At the r2SCANh level, thallium indium sulfide-II shows a formation energy of -0.71 eV/atom.
According to r²SCAN, Zr2NbN2 [P4/nmm] has a formation energy of -1.55 eV/atom.
According to r2SCAN+rVV10, Tl2S (dithallium sulfide) [P-3] has a formation energy of -0.42 eV/atom. When Tl2S (R-3) is measured, the formation enthalpy is -22.7 kcal/mol, or -0.328 eV/atom (298 K).
At the r²SCAN level, Na4FeO3 [C2/m] shows a formation energy of -1.41 eV/atom. In experiments on Na4FeO3 (Cc), the formation enthalpy is -1206 kJ/mol (298 K, acid solution calorimetry).